Task: estimate the DFT (PBEsol) result for MgZnO2 (Cm).
Answer: cell length a 16.88 Å, lattice parameter b 3.268 Å and unit cell dimension c 5.147 Å

Task: estimate the PET-MAD-S 1.6 (machine-learned potential) result for Ga4Sb3Bi (Pmm2).
Answer: bulk elastic modulus 46 GPa

Task: estimate the MACE-MPA-0 (machine-learned potential) result for a neutral Ti-site vacancy in ZrTiAl2Sb2 (zirconium titanium aluminum antimonide) (F222) (36-atom cell, from the pure elements).
Answer: E_form 1.73 eV

Task: estimate the PBE+D3(BJ) result for a neutral Te vacancy (next to 3 Mo) in MoWS2Te2 (P3m1) (24-atom cell, from the pure elements).
Answer: E_form 2.36 eV

Q: What does DFT (PBE) give for the (110) surface of zinc-blende AlP (F-43m) (3.9 Å film)?
A: The mean nearest-neighbour (NN) spacing is 2.303 Å, the film thickness t from the outermost nuclear positions is 2.305 Å and the shortest interatomic distance is 2.303 Å.

Q: What does r2SCAN meta-GGA give for Ni substituting for Mo in C15 ZrMo2 (Fd-3m) (1 in 16)?
A: The density of states N(E) averaged over approximately E_F ± 0.4 eV is 0.705 states/eV per atom.

Task: estimate the r2SCAN meta-GGA result for HfTiTa2O8 (hafnium titanium tantalum oxide) (I4/mmm).
Answer: highest spin moment of any atom 1.061 μB

Experimentally, SrIrP (P213) has a = 6.325 Å (powder diffraction).
Task: estimate the DFT (PBEsol) result for SrIrP (strontium iridium phosphide) (P213).
Answer: cell length a 6.309 Å

Q: What does DFT-LDA give for a sheet of CrSBr (Pmmn) (2 layers)?
A: The cleavage energy E_cl is 0.16 J/m^2.

Task: estimate the PBE+D3 result for Cd2Zn3S3Te2 (11-20) (R3m) (6.1 Å film) (remark: doubtful: it includes the strain energy of another functional's geometry).
Answer: surface energy σ 0.39 J/m^2

Q: What does HSE06@PBE give for GaAlB2N4 (11-20) (P3m1) (7.2 Å film)?
A: The calculated minimum direct band gap is 3.294 eV.

Task: estimate the DFT-LDA result for a neutral Sb-site vacancy in ilmenite sodium metaantimonate (R-3) (40-atom cell).
Answer: cell spin magnetic moment 5 μB and highest spin moment of any atom 0.751 μB

Task: estimate the DFT (PBEsol) result for a neutral F vacancy in CoF2 (P42/mnm) (under -1.6% of biaxial strain in the (001) plane, 24-atom cell).
Answer: average outward displacement of the defect's nearest neighbors -0.059 Å and maximum host-atom displacement 0.090 Å

Q: What does r2SCAN meta-GGA give for B at the C position (site 2 of 4) in ZrTa2C3 (zirconium tantalum carbide) (P-3m1) (1 in 18)?
A: The density of states N(E) averaged over approximately E_F ± 0.4 eV is 0.260 states/eV per atom.

Task: estimate the DFT (PBEsol) result for intermetallic TiW2 (010) (Cmmm) (20.2 Å film) (remark: doubtful: it includes the strain energy of another functional's geometry).
Answer: surface energy σ 2.93 J/m^2

Task: estimate the DFT-LDA result for HfPtS2Se2 (Pm) (remark: doubtful: it includes the strain energy of another functional's geometry).
Answer: ΔH_f -0.91 eV atom⁻¹

Task: estimate the DFT (PBEsol) result for NaLiTa2O6 (sodium lithium tantalum oxide) (R3).
Answer: mean electronic dielectric constant ε_∞ 3.982, zero-frequency electronic refractive index (directional average) 1.996 and birefringence (n_e − n_o) -0.359

Q: What does revPBE give for the (111) surface of Li2O (Fm-3m) (10.7 Å film)?
A: The calculated minimum direct band gap is 3.143 eV.

Task: estimate the PBE0 result for zircon-type BNbO4.
Answer: calculated maximum gap around the Fermi energy 5.064 eV and calculated ε(lowest unoccupied) − ε(highest occupied) 5.064 eV

Q: What does PBE+D3(BJ) give for lutetium orthoaluminate (R3c)?
A: The electron band mass is 0.37 m_0.

Q: What does DFT (PBEsol) give for SnGeSeTe (11-20) (R3m) (4.2 Å film)?
A: The surface energy σ is 0.27 J/m^2.

Task: estimate the DFT-LDA result for Sb at the Mg position (4-fold site) in Mg2PtO4 (magnesium platinum oxide) (Imma) (1 in 8).
Answer: calculated maximum gap around the Fermi energy 0.381 eV and calculated ε(lowest unoccupied) − ε(highest occupied) 0.000 eV

When SnSe (orthorhombic (GeS-type, Pnma)) is measured, the electron affinity is 4.03 eV ((100) face, photoemission plus optical absorption).
Q: What does DFT-LDA give for a sheet of α-SnSe (Pnma) (3 layers)?
A: The CBM depth below vacuum is 3.86 eV.

Q: What does DFT (PBEsol) give for Zn5S2Se2Te (010) (Imm2) (8.0 Å film)?
A: The ionization potential (IP) is 5.24 eV.

Q: What does DFT (PBEsol) give for As at the Se position in Mg6S5Se (P3m1) (1 in 4) (remark: doubtful: the moment doesn't fit the electron count, so bands are partly filled on this k-mesh)?
A: The cell spin magnetic moment is 0.778 μB and the highest spin moment of any atom is 0.244 μB.

In experiments on Co2Zn11 (I-43m), a = 8.965 Å (296 K, diffraction).
Q: What does DFT (PBEsol) give for intermetallic Co2Zn11 (I-43m)?
A: The cell length a is 8.764 Å.

Task: estimate the PBE+D3(BJ) result for a free-standing 2D crystal of Pt3SSe5 (R3) (1 layer) (remark: doubtful).
Answer: ionization potential (IP) 5.86 eV

As measured, undoped PbTe (rock salt, Fm-3m) has a band gap of 0.32 eV (300 K, earlier experiment).
Q: What does DFT (PBE) give for Bi at the Pb position in B1 lead monotelluride (1 in 16)?
A: The calculated maximum gap around the Fermi energy is 0.491 eV and the calculated ε(lowest unoccupied) − ε(highest occupied) is 0.000 eV.

As measured, ZnSe (F-43m) has a formation enthalpy of -39.1 kcal/mol (stilleite, 298 K).
Task: estimate the rev-vdW-DF2 result for zinc monoselenide (remark: doubtful: it includes the strain energy of another functional's geometry).
Answer: ΔH_f -0.68 eV atom⁻¹

Q: What does PBE+D3(BJ) give for Cd2AsCl (11-20) (R3m) (4.4 Å film)?
A: The calculated energy gap is 1.86 eV.

Q: What does revPBE give for cuprite-type disilver oxide (111) (8.2 Å film)?
A: The CBM depth below vacuum is 4.46 eV.

Task: estimate the HSE06@PBE result for Y2TaNbO8 (yttrium tantalum niobium oxide) (C2).
Answer: calculated energy gap 5.69 eV